Simulation summary

B1 In1 Li2 S4 (I$\bar{4}$, No. 82) | PET-OMat-S (machine-learned potential) | c$_{44}$ 33.46 GPa | Poisson's ratio (Hill) 0.318 | speed of sound (longitudinal, polycrystalline) 5.045 km/s | transverse wave speed c$_{T}$ in a polycrystalline solid 2.605 km/s | elastic-constant Debye temperature T$_{D}$ 324.8 K
Ti2AlCu (P4/mmm), on the lattice of Ti2AlAg | DFT-HSE06 | theoretical VBM–CBM gap 0.00 eV
Ni1 Pd1 Re1 Se6 (P312, No. 149) | rVV10 | frequency of the lowest Γ-point optical mode (negative values denote imaginary frequencies) -63.86 cm⁻¹
Al1 Mn1 Ni1 Pt1 (F$\bar{4}$3m, No. 216) | MACE-MPA-0 (machine-learned potential) | frequency of the lowest Γ-point optical mode (negative values denote imaginary frequencies) 130.7 cm⁻¹
orthorhombic perovskite MgTiO3 (Pnma) | DFT-r2SCAN | V/N 9.8 Å³/atom; vs experiment: MgTiO3 (R-3): volume 10.25 Å³/atom (diffraction)
La4Cu3Ge (Pmm2), +2.4% biaxial strain in the (001) plane | HISS | V/N 26.7 Å³/atom
Cs1 Nb1 S2 (P$\bar{6}$m2, No. 187) | DFT-PBEsol | enthalpy of formation -1.19 eV atom⁻¹
Bi2 Ge1 Mg1 (I$\bar{4}$2d, No. 122) | SG4 | V/N 33.8 Å³/atom
LuCuGe (P63mc) | DFT-HSE06 | V/N 18.1 Å³/atom
O3 Ti1 Zn1 (Cmc2$_{1}$, No. 36), +3% uniaxial strain parallel to [010] | optB86b-vdW | energy relative to the unstrained structure 4.268 meV atom⁻¹ | tension-positive uniaxial stress 4.452 GPa
monoclinic SiAs | r2SCAN+D3(BJ) | V/N 22.7 Å³/atom
MnPtAg (I4mm) | DFT-PBEsol | enthalpy of formation 0.00 eV atom⁻¹
Mo2 Sc1 Si2 (P4/mbm, No. 127) | PET-MAD-S 1.6 (machine-learned potential) (remark: without LO-TO splitting) | highest Γ-point phonon frequency 491 cm⁻¹
ordered GaP$_{0.2}$As$_{0.6}$Sb$_{0.2}$ (Imm2, No. 44) | SCAN+rVV10 | hole eff. mass (directional harmonic avg.) 0.095 m0
I2 Mo1 O2 (C2/c, No. 15), at 4 GPa | rVV10 (remark: without LO-TO splitting) | highest Γ-point phonon frequency 817 cm⁻¹
Re1 S2 Se2 Ta1 (P3m1, No. 156) | optB88-vdW | c$_{33}$ 60.91 GPa | c$_{44}$ 10.50 GPa | Poisson's ratio (Hill) 0.312
Al1 O4 P1 (P2$_{1}$, No. 4), biaxially strained by -2.4% in the (001) plane | HISS | theoretical VBM–CBM gap 8.45 eV; vs experiment: unstrained Al1 O4 P1 (phase not stated): optical gap 8.1 eV
La1 Se1 Sn1 Y1 (R3m, No. 160) | PET-MAD-S 1.6 (machine-learned potential) | enthalpy of formation -1.49 eV atom⁻¹
Zr3S2Se3Te (P3m1) | HSE12s+SOC | DOS near E$_{F}$ (about ±0.2 eV) 0.165 states/eV per atom
Ag3 Cu1 Ti2 (P$\bar{6}$m2, No. 187), biaxially strained by +1.5% in the (11$\bar{2}$0) plane | vdW-DF-cx | DOS near E$_{F}$ (about ±0.2 eV) 0.771 states/eV per atom | energy relative to the unstrained structure 5.489 meV atom⁻¹ | mean in-plane stress σ$_{∥}$ (positive = tensile) 3.308 GPa
In2S2Te (I41md) | DFT-r2SCAN | theoretical min. direct gap 2.048 eV
RhBr3 (C2/m) | r2SCAN+rVV10 (remark: without LO-TO splitting) | highest Γ-point phonon frequency 258 cm⁻¹
ordered VMoS$_{0.5}$Se$_{3.5}$ (P3m1, No. 156) | DFT-r2SCAN | magnetic moment 0.16 μ_B/atom
LiNbO3-type LiTaO$_{3}$, biaxially strained by -1.6% in the (10$\bar{1}$0) plane | evGW0@r2SCAN | theoretical min. direct gap 5.976 eV; vs experiment: unstrained LiTaO3 (R3c): smallest direct gap 4.9 eV (298 K)
ordered BeZnS$_{1.5}$Se$_{0.5}$ (Pm, No. 6) | r2SCAN+D4 (remark: doubtful: it includes the strain energy of another functional's geometry) | enthalpy of formation -1.05 eV atom⁻¹
CaMg2AsSb (P3m1) | DFT-PBEsol | theoretical min. direct gap 1.026 eV
ordered Ba$_{0.5}$Sr$_{0.5}$PdP (P$\bar{3}$m1, No. 164) | DFT-PBEsol | enthalpy of formation -1.01 eV atom⁻¹
monoclinic Ga$_{2}$S$_{3}$ (Cc, No. 9), biaxially strained by +2.4% in the (001) plane | SCAN+rVV10 | V/N 22.4 Å³/atom; vs experiment: unstrained Ga2S3 (Cc): volume 21.34 Å³/atom (294 K, diffraction)
Br2 Cl4 In1 Sr2 Tl1 (P1, No. 1) | DFT-PBEsol | one-third of the trace of the high-frequency dielectric tensor 3.404 | long-wavelength index of refraction (isotropic average) 1.845
Hf1 Mg1 O3 (R32, No. 155) | DFT-HSE06 | theoretical min. direct gap 5.431 eV
Ta5MoN6 (Imm2) | DFT-PBEsol | V/N 11.1 Å³/atom
Mg3Zn3S2Te3Se (Cm), +2% uniaxial strain along [010], other dimensions held | DFT-r2SCAN | energy relative to the unstrained structure 2.759 meV atom⁻¹ | tension-positive uniaxial stress 1.643 GPa